Simulation summary

Task: estimate the MACE-MPA-0 (machine-learned potential) result for LiTaO3 (C2/c).
Answer: atomic volume 12 Å^3/atom
Experiment gives LiTaO3 (R3c) a volume of 10.57 Å³/atom (293 K, diffraction).

Task: estimate the vdW-DF-cx result for RuCo₅Ni (Cm) (+2.4% uniaxial deformation along [010]).
Answer: density of states N(E) averaged over approximately EF ± 0.2 eV 1.503 states/eV per atom, near-EF spin polarization -35.58 % and maximum site-projected spin moment 1.685 Bohr magnetons

Q: What does r²SCAN give for BaCaSn₂O₆ (P4/mmm) (remark: doubtful)?
A: The hole effective mass mh* harmonically averaged over directions is 1.082 m_e.

Task: estimate the GGA-PBE result for monoclinic HfO2 (P21/c) (+3.6% shear strain between [001] and [010]).
Answer: average nearest-neighbor distance 2.075 Å, shortest Hf–X distance (X in the first shell) 2.038 Å and maximum distance from Hf to its first-shell neighbors 2.315 Å

Task: estimate the GGA-PBEsol result for MnFePtNi (P4mm) (remark: without LO-TO splitting).
Answer: top zone-centre optical mode 266 cm-1

Task: estimate the GGA-PBEsol result for B2 CoGa (Pm-3m).
Answer: density of states N(E) averaged over approximately EF ± 0.2 eV 0.630 states/eV per atom, average electron speed at the Fermi level 2.510 10⁵ m/s, directionally averaged bare plasma frequency 4.103 eV and product of resistivity and electron mean free path, averaged over directions 14.16 10⁻¹⁶ Ω m²

Task: estimate the PBE+D3(BJ) result for ordered W₀.₅Mo₀.₅S₂ (P-6m2) (-1% uniaxial deformation along [1-100]).
Answer: low-frequency dielectric constant 12

Task: estimate the GGA-PBEsol result for PdNi₃Ge₂Si₂ (Pm) (+2% uniaxial deformation along [001]).
Answer: lattice constant a 5.313 Å, b lattice parameter 3.380 Å, lattice parameter c 5.906 Å, D_calc 7.578 g/cc, average nearest-neighbor distance 2.327 Å and shortest Si–X distance (X in the first shell) 2.298 Å